* RbIO3 in No. 160: HSE06 lattice parameter a 6.435 Å, cell parameter along the c axis 7.970 Å, density 4.538 g/cc [experiment: a = 6.413 Å, density = 4.471 g/cm³ (305 K)]
* GaAl5P6 in P3m1: HSE06 computed Eg 2.22 eV
* K2HSI in No. 11: PBEsol polycrystalline transverse sound velocity 1.466 km s⁻¹, Debye temperature from elastic constants 156.4 K
* NbSi in No. 225: r2SCAN formation energy per atom -0.24 eV atom⁻¹
* AlLiS2 in No. 122: r2SCAN+rVV10 formation energy per atom -1.53 eV atom⁻¹
* Ag2MgSiSe4 in No. 82: PBEsol compression modulus 56 GPa
* Zn2MgSrHF7 in No. 38: PBEsol volume 12.8 Å^3/atom
* NiCrP in No. 189: LDA+SOC DOS within ~0.2 eV of EF 1.041 states/eV per atom, highest spin magnetic moment among all atomic sites 1.256 μB, largest magnitude of the atomic orbital moment μL 0.005 μB